Ba3Hf2SnO9 [Pmmm] (on the lattice of Ba3Ti2SnO9) was studied in vdW-DF2 (remark: doubtful), where its m_h* (harmonic average over directions) equals 1.305 m_e.
Within r2SCAN+D4, ordered CdS0.75Se0.25 [P3m1] is found to have a lowest optical phonon frequency at Γ (imaginary shown as negative) of 18.57 cm^-1.
PbGe [P63/mmc] (4.5 GPa) was studied in r2SCAN, where its N(E_F) equals 0.517 states/eV per atom.
Ta2Al3C4 [P63/mmc] (at 5 GPa) was studied in PET-OMat-S (machine-learned potential), where its mean atomic volume equals 11.0 Å³/atom.
Within PET-OMat-S (machine-learned potential), TaNbC2 [P-6m2] (-0.8% biaxial strain in the (0001) plane) is found to have a lowest optical phonon frequency at Γ (imaginary shown as negative) of 183.5 cm^-1.
wurtzite AlN [P63mc] (-0.75% isotropic strain within the (0001) plane) was studied in r2SCAN, where its lowest optical phonon frequency at Γ (imaginary shown as negative) equals 246.8 cm^-1, its average ε_∞ equals 4.186, its mean long-wavelength refractive index equals 2.046 and its Δn (n_e − n_o) equals 0.051. In the lab, unstrained AlN (P63mc) shows an electronic permittivity of 4.6. In the lab, unstrained AlN (wurtzite, P63mc) shows a refractive index of 2.2 (300 K).
Ga4ScYN6 [Cm] (-1.6% isotropic strain within the (100) plane) was studied in r2SCAN, where its m_h* (harmonic average over directions) equals 2.221 m_e, its strain energy equals 5.072 meV/atom and its ⟨σ_∥⟩ (tension positive) equals -3.903 GPa.
Within HSE06, InSc2N3 [C2/m] is found to have a computed minimum direct energy gap of 2.944 eV.
ordered ZnS0.4Se0.4Te0.2 [R3m] was studied in PBE (remark: doubtful: the gap is so narrow that the bands may be inverted), where its m_h* (harmonic average over directions) equals 0.253 m_e.
Within RPBE, Sn2NiCu5 [Amm2] is found to have a N(E_F) of 0.383 states/eV per atom.
Within MACE-MPA-0+D3(BJ) (machine-learned potential), BaTiO2S [Pmm2] (-1.6% biaxial strain in the (010) plane) is found to have a mean atomic volume of 17.1 Å³/atom.
Within PBEsol, Re2AuNaO8 [I-4] is found to have an effective mass of electrons of 0.71 m_e.
Within PBEsol, a sheet of ZrSnSe4 (+1% biaxial strain in its plane) is found to have an electron work function of 5.94 eV.
Within PBE+D3(BJ), PtZrSe4 [P2/m] is found to have a cell parameter a of 5.889 Å, a b lattice parameter of 3.756 Å, a unit-cell parameter c of 6.031 Å, a density ρ of 7.507 g/cc, a ⟨d_NN⟩ of 2.584 Å and a conventional-cell β of 93.05 deg.
Within LDA, diamond cubic Si [Fd-3m] (remark: without LO-TO splitting) is found to have a top zone-centre optical mode of 512 cm^-1. Experiment gives it a highest zone-centre phonon of 520 cm⁻¹ (diamond cubic, single crystal, micro-Raman).
Within rVV10, ZnSnS2 [Pm] is found to have a computed VBM–CBM gap of 0.00 eV.
Within r2SCAN, LiNa5S6 [Amm2] is found to have a computed minimum direct energy gap of 1.978 eV.
Within r2SCAN, Ni2PtGeSi2 [Pmm2] (8 GPa) is found to have a mean density of states in a window of roughly ±0.4 eV centred on E_F of 0.240 states/eV per atom.
Within PBEsol, ordered Mg0.25Cd0.5Zn0.25O [P3m1] is found to have an effective mass of electrons of 0.10 m_e.
Within PBEsol, Ga2Sb2PAs3 [Cm] is found to have a ⟨d_NN⟩ (Sb site, 4-fold coordination) of 2.809 Å.
A nanosheet of PdBr2 (same cell size and shape as NiBr2) was studied in rSCAN, where its electron work function equals 5.43 eV.
Within GFN1-xTB (tight binding), ordered In0.75Al0.25N [Pm] is found to have a mean atomic volume of 16.0 Å³/atom.
Ca2HgB2O6 [R-3m] was studied in MACE-MPA-0 (machine-learned potential) (remark: without LO-TO splitting), where its top zone-centre optical mode equals 1177 cm^-1.
Within PBE+D3(BJ), SnHfP2I2 [Pm] (-1% isotropic strain within the (100) plane) is found to have a mean density of states in a window of roughly ±0.2 eV centred on E_F of 0.324 states/eV per atom, a strain energy of 1.364 meV/atom and a ⟨σ_∥⟩ (tension positive) of -0.775 GPa.
InGaNAs [Pmm2] was studied in optB88-vdW, where its N(E_F) equals 0.252 states/eV per atom and its average band velocity magnitude at E_F equals 5.023 10⁵ m/s.
Within PBE, Co4SiP8 [I41/a] is found to have a formation energy from the elements of -0.24 eV per atom.
Within PET-OMat-S (machine-learned potential), Ta3NbC4 [Pm-3m] (remark: without LO-TO splitting) is found to have a top zone-centre optical mode of 586 cm^-1.
Within PBEsol, TaYLa2O7 [Cmmm] (10 GPa) is found to have a mean atomic volume of 13.5 Å³/atom.
Within HSE06, SnCu3CdSiO8 [R3m] (-2% isotropic strain within the (0001) plane) is found to have a magnetic moment of 0.21 Bohr magnetons per atom.
Within MACE-MPA-0 (machine-learned potential), ordered TiMo0.5W0.5Si4 [C222] is found to have a formation energy from the elements of -0.49 eV per atom.
Within PBE, AlZn [R-3m] (+2% isotropic strain within the (0001) plane) is found to have a cell parameter a of 2.929 Å, a unit-cell parameter c of 13.09 Å, a density ρ of 4.731 g/cc, a ⟨d_NN⟩ of 2.760 Å, a shortest Zn–neighbor distance in the first coordination shell of 2.760 Å and a longest Zn bond length in the first coordination shell of 2.929 Å.
ordered Hf0.5Zr2.5Ti2Si3 [Amm2] was studied in PBEsol (remark: doubtful: it includes the strain energy of another functional's geometry), where its formation energy from the elements equals -0.91 eV per atom.